Computed values

Formula, Space group, Case, Functional, Remark, Result, experimental value
SiZn2, "Fm-3m, no. 225", -, HSE12s, -, bulk elastic modulus 75 GPa, -
NbNi2, "Cmcm, no. 63", ε_biax = +1.6% in the (001) plane, LDA, -, electronic density of states near the Fermi level (within about 0.2 eV) 0.862 states/eV per atom, -
Cs2I6Po, "I4/m, no. 87", ε_biax = +1.5% in the (001) plane, BLYP+D3, -, V/N 51.0 Å³/atom, unstrained Cs2I6Po (Fm-3m): volume 45.52 Å³/atom (diffraction)
Ti4SnPN2, P-6m2, -, r2SCAN+SOC, -, electronic density of states near the Fermi level (within about 0.2 eV) 0.528 states/eV per atom, -
Cr2MnMo3V6, "Cmmm, no. 65", "under uniaxial strain of +2.4% in the [010] direction, other dimensions fixed", r2SCAN+rVV10, -, "electronic density of states near the Fermi level (within about 0.4 eV) 0.784 states/eV per atom; strain energy 7.406 meV atom⁻¹; σ (uniaxial, tension positive) 7.321 GPa", -
wurtzite CdTe, "P63mc, no. 186", strained +1.5% in shear between [11-20] and [1-100], PET-OMat-S (machine-learned potential), without LO-TO splitting, maximum zone-center phonon frequency (no LO-TO splitting) 135 cm-1, unstrained CdTe (F-43m): highest zone-centre phonon 141 cm⁻¹ (Raman scattering)
ordered ZnSe0.125Te0.875, "P3m1, no. 156", ε_biax = -1% in the (10-10) plane, PBEsol, -, strain energy 1.652 meV atom⁻¹; mean in-plane normal stress in the tension-positive convention -0.981 GPa, -
Cl4I2Rb2Te, "I4/m, no. 87", -, HSE06, -, calculated band gap 2.54 eV, -
C4Si3Zr, "Amm2, no. 38", -, PBEsol, -, isotropic aggregate VS 4.594 km/s; elastic-constant Debye temperature TD 672.8 K, -
Cu5V3, "Amm2, no. 38", -, PET-OMat-S (machine-learned potential), without LO-TO splitting, maximum zone-center phonon frequency (no LO-TO splitting) 269 cm-1, -
half-Heusler ScPtSb, F-43m, -2% biaxial strain in the (110) plane, LDA, -, calculated band gap 0.54 eV, -
Co4Cr3Zn, "R-3m, no. 166", -, r2SCAN, -, formation enthalpy 0.16 eV per atom, -
GePtRu3Si3, "P4mm, no. 99", -, r2SCAN, -, a 2.996 angstrom; lattice parameter c 11.72 angstrom; theoretical density 10.34 g/cm3; mean nearest-neighbor separation 2.543 angstrom, -
beta-BeO, -, -, r2SCAN, -, a 4.612 angstrom; lattice parameter c 2.686 angstrom; theoretical density 2.908 g/cm3; mean nearest-neighbor separation 1.614 angstrom; minimum first-shell distance around O 1.614 angstrom; longest O bond length in the first coordination shell 1.674 angstrom, "a = 4.75, c = 2.74 Å (β, high-temperature phase, prepared at 2100 C, X-ray diffraction), density 2.69 g/cm³ (beta, tetragonal)"
CaCP2, R-3m, -, PBEsol, doubtful, conduction-band effective mass 0.23 m_e, -
MnNa2S4Sn, "I-4, no. 82", ε_biax = +1% in the (001) plane, r2SCAN+rVV10, doubtful: it relaxed to a cell whose proportions differ from the given one's by over 8%, V/N 24.5 Å³/atom, -